Calculated properties

r2SCAN run on trigonal Cu2CeKP2 [#164] finished: average QTAIM charge of K = 0.77 e, average QTAIM charge of Ce = 1.62 e, average QTAIM charge of Cu = 0.02 e, average QTAIM charge of P = -1.21 e
r2SCAN run on tetragonal AuNiNb2 [#123] finished: plasma frequency = 5.81 eV, √⟨v_F²⟩ = 5.47 ×10⁵ m/s, bulk resistivity × electron mean free path = 8.82 ×10⁻¹⁶ Ω m², plasma frequency along the direction where it is lowest = 4.84 eV, maximum Drude plasma frequency = 6.24 eV, ρ_0λ along the best axis = 7.39 ×10⁻¹⁶ Ω m²
r2SCAN run on orthorhombic Rh3La2Ge5 [#72] finished: first-neighbor distance r(Rh–Ge) = 2.45 Å, first-neighbor distance r(La–Ge) = 3.06 Å
r2SCAN run on DyPd2Ga [Pnma] finished: hyperbolic spectral bandwidth Δ(ħω) = 0.00 eV, absorptive part ε_2 of the interband dielectric function averaged from 800 to 2500 nm = 32
r2SCAN+rVV10 run on TlCaLaBr6 [P-31c] finished: first-neighbor distance r(Ca–Br) = 2.89 Å, first-neighbor distance r(La–Br) = 2.94 Å, first-neighbor distance r(Tl–Br) = 3.28 Å
r2SCAN run on monoclinic Cr3CsS5 [#12] finished: magnetic ordering temperature in the mean-field approximation = 365 K, paramagnetic Curie–Weiss temperature = 103 K
r2SCAN run on monoclinic GaZn3Mg3 [#12] finished: average Bader volume of Mg = 7.0 Å³, average Bader volume of Zn = 25.6 Å³, average Bader volume of Ga = 25.8 Å³
r2SCAN run on tetragonal Al4GaRhSc [#123] finished: average Bader volume of Sc = 11.4 Å³, average Bader volume of Rh = 36.8 Å³, average Bader volume of Ga = 23.8 Å³, average Bader volume of Al = 11.3 Å³
r2SCAN+rVV10 run on monoclinic In2Te3 [#9] finished: average QTAIM charge of In = 0.80 e, average QTAIM charge of Te = -0.54 e
r2SCAN run on triclinic Pb2Ba3TeO9 [#2] finished: number of electrons in occupied 5s states per Te atom = 0.7, Te 5s-band center vs. VBM (occupied states) = -9.91 eV, number of electrons in occupied 5p states per Te atom = 1.3, Te 5p-band center vs. VBM (occupied states) = -5.73 eV, number of electrons in occupied 2p states per O atom = 5.1, O 2p-band center vs. VBM (occupied states) = -2.70 eV
r2SCAN run on trigonal AuTi3CN [#164] finished: σ_abs/V for a small spherical nanoparticle in water at λ = 400–700 nm = 18 μm²/μm³, σ_abs/V for a small spherical nanoparticle in water at λ = 700–1350 nm = 4.6 μm²/μm³
r2SCAN run on Rh4PdZn5 [P4/mmm] finished: reflectivity (450 nm) = 52 %, reflectivity (550 nm) = 51 %, reflectivity (633 nm) = 50 %, reflectivity (650 nm) = 51 %
r2SCAN run on monoclinic NiSr2P2 [#12] finished: interband ε_2 at 3 eV = 6.5, interband ε_2 at 5 eV = 5.6
r2SCAN run on Sc4W2Zn3C3 [C2/c] finished: number of electrons in occupied 2p states per C atom = 3.4, mean energy of the filled carbon 2p states measured from the Fermi level = -3.70 eV
r2SCAN run on orthorhombic SnPt2 [#62] finished: interband ε_2 at 3 eV = 14, interband ε_2 at 5 eV = 9.2
r2SCAN run on tetragonal AlPtTa2 [#99] finished: computed energy gap including spin-orbit interaction = 0.00 eV
r2SCAN+rVV10 run on C15H13IN2OS [P-1] finished: absolute value of eQV_zz/h at the sulfur nucleus = 33.7 MHz, highest S NQR frequency = 19.2 MHz, main component V_zz of the EFG tensor at I = 109 ×10²¹ V/m², electric field gradient asymmetry η at the iodine nucleus = 0.04, absolute value of eQV_zz/h at the iodine nucleus = 1821 MHz, highest I NQR frequency = 546 MHz
r2SCAN run on monoclinic PtPrF7 [#14] finished: electron effective mass = 12.00 m_0
r2SCAN run on orthorhombic Ga2IrZr [#63] finished: elastic tensor component C44 = 69.7 GPa, elastic tensor component C55 = 107 GPa, elastic tensor component C66 = 47.4 GPa
r2SCAN run on tetragonal Sn3Ni4Sr2Ge [#115] finished: absolute value of eQV_zz/h at the germanium nucleus = 39.0 MHz, highest Ge NQR frequency = 6.50 MHz
r2SCAN run on orthorhombic Al4Zn4La3 [#71] finished: V/N = 22.3 Å³ per atom
r2SCAN run on tetragonal CoCeGe3 [#107] finished: computed bandgap = 0.00 eV [measured: band gap = 0 eV (a metal, no gap)]
r2SCAN run on hexagonal Fe3SrGe2 [#194] finished: plasma frequency = 4.24 eV, √⟨v_F²⟩ = 4.79 ×10⁵ m/s, bulk resistivity × electron mean free path = 14.4 ×10⁻¹⁶ Ω m², plasma frequency along the direction where it is lowest = 1.51 eV, maximum Drude plasma frequency = 5.08 eV, ρ_0λ along the best axis = 10.2 ×10⁻¹⁶ Ω m²
r2SCAN run on triclinic Au13Pt2 [#2] finished: V/N = 17.2 Å³ per atom
r2SCAN+U run on hexagonal Fe4BaO7 [#176] finished: energy separation to the next valence band of the same spin = 0.66 eV
r2SCAN run on Mg8CoSn2 [C2/m] finished: product of resistivity and electron mean free path along the least favourable axis = 35.3 ×10⁻¹⁶ Ω m²
r2SCAN+rVV10 shifted to the HSE06 gap run on monoclinic C12H9Cl2CuN3S [#9] finished: refractive index n (λ → ∞) = 1.97, high-frequency relative permittivity = 3.88, index of refraction n for 589 nm light = 2.18, long-wavelength Δn = 0.442, refractive-index anisotropy at 589 nm = 0.296, direct optical absorption onset E_onset at 1 μm⁻¹ = 1.95 eV
r2SCAN run on orthorhombic TaCa2N3 [#36] finished: electron effective mass for density of states calculations = 3.2 m_0, conduction-band effective DOS at 300 K = 1.4e+20 cm⁻³, energy separation to the next conduction band = 0.02 eV, effective hole mass = 4.4 m_0, density of states effective mass of holes = 5.8 m_0, effective density of states in the valence band at 300 K = 3.5e+20 cm⁻³
r2SCAN+rVV10 run on orthorhombic AlPd2MgBa2 [#72] finished: E_f = -0.52 eV per atom
r2SCAN run on Y3Ir2Al9 [Immm] finished: average Bader volume of Y = 15.7 Å³, average Bader volume of Ir = 36.6 Å³, average Bader volume of Al = 14.9 Å³
r2SCAN+U run on trigonal Ni2RaF6 [#162] finished: maximum local spin magnetic moment μ_spin within a sphere = 1.75 Bohr magnetons
r2SCAN+rVV10 run on monoclinic TlK2CsI4 [#10] finished: number of electrons in occupied 5p states per Cs atom = 6.0, Cs 5p-band center vs. VBM (occupied states) = -7.10 eV, number of electrons in occupied 3p states per K atom = 6.0, K 3p-band center vs. VBM (occupied states) = -12.60 eV, number of electrons in occupied 6s states per Tl atom = 2.0, Tl 6s-band center vs. VBM (occupied states) = -3.72 eV